Computed values

tetragonal La2NiAlO6 (No. 123) was studied in PBEsol, where its unit-cell edge length a equals 3.790 Å, its lattice parameter c equals 7.504 Å, its mass density equals 7.081 g/cc and its avg. NN distance rNN equals 2.035 Å.
tetragonal InGa2Sb3 (No. 119) (-1.2% equibiaxial strain in (100)) was studied in PBEsol, where its mean atomic volume equals 30.1 Å3/atom.
tetragonal In2NP (No. 115) was studied in r²SCAN, where its lowest optical-branch frequency at the BZ center (negative for an imaginary mode) equals 89.44 cm⁻¹.
Within HSE06@PBE, β-NaFeO2-type MgSiN2 (-3% equibiaxial strain in (100)) is found to have a theoretical smallest direct gap of 6.165 eV. When MgSiN2 (Pna21) is measured, the smallest direct gap is 6.35 eV (film, optical transmittance).
tetragonal Li3Ag (No. 139) was studied in PW91, where its theoretical bandgap energy equals 0.00 eV.
Within r²SCAN, trigonal AuAgSn2 (No. 156) is found to have a mass density of 9.761 g/cc, an avg. NN distance rNN of 2.820 Å, a unit-cell edge length a of 4.364 Å, a lattice parameter c of 16.78 Å and an average Ag-site bond length (8 nearest neighbors) of 2.876 Å.
trigonal Ga4TeSeS2 (No. 156) was studied in GW (G₀W₀@PBE), where its theoretical bandgap energy equals 1.24 eV.
Within rev-vdW-DF2, β-ZrNI is found to have a me* of 0.89 m₀.